{"formula": "TiTa4Re5", "sg": "P4/mmm", "xc": "PET-OMat-S (machine-learned potential)", "remark": "without LO-TO splitting", "highest zone-center phonon frequency [cm-1]": 319}
{"formula": "HgMgSeTe", "sg": "Pmn21", "xc": "DFT-r2SCAN", "hole mass (harmonic mean over directions) [m_e]": 0.431}
{"formula": "Y4Rh3Pt", "sg": "P4/mmm", "xc": "DFT-HSE06", "calculated band gap [eV]": 0.00}
{"formula": "ordered Hf0.5Ti0.5Pt5", "sg": "C2/m", "xc": "SevenNet-l3i5 (machine-learned potential)", "formation energy [eV/atom]": -0.72}
{"formula": "AgCu3", "sg": "C2/m", "case": "(001) plane strained biaxially by +1.2%", "xc": "DFT-r2SCAN", "volume [Å³/atom]": 13.1}
{"formula": "Ti5Mo4Fe", "sg": "P4/mmm", "xc": "SevenNet-l3i5 (machine-learned potential)", "lowest optical phonon at the zone centre (negative if imaginary) [cm⁻¹]": 56.97}
{"formula": "ordered Sn0.1Ge0.3Si0.6", "sg": "R3m", "xc": "HISS", "calculated band gap [eV]": 0.83}
{"formula": "Ba3W2O9", "sg": "R-3m", "xc": "DFT-HSE06", "volume [Å³/atom]": 14.2, "lab value": "Ba3W2O9 (R-3c): volume 14.80 Å³/atom (diffraction)"}
{"formula": "Rb2PbTe2", "sg": "Ibam", "xc": "DFT-r2SCAN", "volume [Å³/atom]": 47.2}
{"formula": "Sr2HfIrO6", "sg": "C2/m", "xc": "MACE-MPA-0 (machine-learned potential)", "volume [Å³/atom]": 13.3}
{"formula": "Au3PO4", "sg": "P-43m", "xc": "DFT-PBEsol", "lowest optical phonon at the zone centre (negative if imaginary) [cm⁻¹]": -111.2, "reflectance at 589 nm [%]": 14.41, "refractive index at 589 nm": 1.874, "extinction coefficient at 589 nm": 0.706, "refractive index at 193 nm": 2.200, "extinction coefficient at 193 nm": 1.107}
{"formula": "Ba2Pt2Au2BiAsSb2", "sg": "Pm", "xc": "SOGGA11", "density of states within about 0.2 eV of the Fermi level [states/eV per atom]": 0.327}
{"formula": "C2Cl4N3P", "sg": "Cmcm", "case": "at 6 GPa", "xc": "HSE06+D3(BJ)", "remark": "without LO-TO splitting", "highest zone-center phonon frequency [cm-1]": 1623}
{"formula": "Co2Cu2In2BiSb", "sg": "P1", "xc": "DFT-r2SCAN", "calculated band gap [eV]": 0.00}
{"formula": "CsSrCaO6Cl", "sg": "R3", "xc": "DFT-PBEsol", "formation energy [eV/atom]": -1.21}
{"formula": "PbSn2Mg2Te5", "sg": "I4mm", "xc": "DFT-r2SCAN", "hole mass (harmonic mean over directions) [m_e]": 0.127}
{"formula": "CoAg6Cu5", "sg": "Immm", "case": "same cell size and shape as CoPt6Cu5", "xc": "DFT-r2SCAN", "net magnetic moment [μB/atom]": 0.16}
{"formula": "Hf2TiPd2Ni2Sb4", "sg": "Pm", "case": "at 4 GPa", "xc": "r²SCAN-L", "calculated band gap [eV]": 0.00}
{"formula": "P4SeO7", "sg": "P-1", "xc": "rev-vdW-DF2", "calculated band gap [eV]": 3.29}
{"formula": "YHI2", "sg": "P63/mmc", "xc": "DFT (LDA)", "calculated smallest direct gap [eV]": 2.873}
{"formula": "ordered Mg0.5Cd0.5Se", "sg": "P4/mmm", "xc": "DFT (LDA)", "bulk modulus [GPa]": 75}
{"formula": "Co7Ge", "sg": "Fm-3m", "xc": "DFT-r2SCAN", "density of states within about 0.2 eV of the Fermi level [states/eV per atom]": 0.667, "spin polarisation near the Fermi level [%]": -47.60, "largest spin moment on one atom [μB]": 1.836}
{"formula": "AgCr4MnSe8", "sg": "F-43m", "xc": "DFT-r2SCAN", "volume [Å³/atom]": 21.6}
{"formula": "La5TiSe4", "sg": "I4/m", "xc": "PET-OMat-S (machine-learned potential)", "formation energy [eV/atom]": -1.36}
{"formula": "C8H7BrO2", "sg": "P-1", "xc": "HSE06+D3(BJ)", "remark": "doubtful", "hole mass (harmonic mean over directions) [m_e]": 3.564}
{"formula": "ordered TiSe0.75S0.25", "sg": "C2", "xc": "DFT-r2SCAN", "formation energy [eV/atom]": -1.36}
{"formula": "tetragonal scheelite bismuth vanadate", "sg": "I41/a", "case": "-2% strain applied along the [001] axis", "xc": "DFT-HSE06", "mean transverse strain [%]": 0.613}
{"formula": "ZrPt6Ag", "sg": "P4/mmm", "case": "(001) plane strained biaxially by +1.2%", "xc": "DFT-PBEsol", "density of states within about 0.2 eV of the Fermi level [states/eV per atom]": 0.878, "energy relative to the unstrained cell [meV/atom]": 3.692, "mean in-plane stress, positive in tension [GPa]": 3.095}
{"formula": "As2SSe2", "sg": "R-3m", "xc": "rev-vdW-DF2", "elastic constant C13 [GPa]": 21.70, "elastic constant C33 [GPa]": 41.54, "elastic constant C44 [GPa]": 20.60, "Poisson's ratio (Hill average)": 0.228}
{"formula": "PbFBr", "case": "two-dimensional crystal, same cell size and shape as PbFI", "xc": "DFT (LDA)", "electron affinity [eV]": 4.35}
{"formula": "AgCuCoSn", "sg": "Pmmm", "case": "under +4.5% shear between [010] and [100]", "xc": "PET-OMAD-S (machine-learned potential)", "energy relative to the unstrained cell [meV/atom]": 7.727, "shear stress [GPa]": 3.856}
{"formula": "Fe2Pt7", "sg": "P-31m", "xc": "DFT-PBEsol", "lattice constant a [Å]": 4.745, "lattice constant c [Å]": 6.658, "density [g/cm³]": 18.89, "mean distance to the nearest neighbour [Å]": 2.664, "shortest distance from Fe to its first shell of neighbours [Å]": 2.661, "longest distance from Fe to its first shell of neighbours [Å]": 2.740}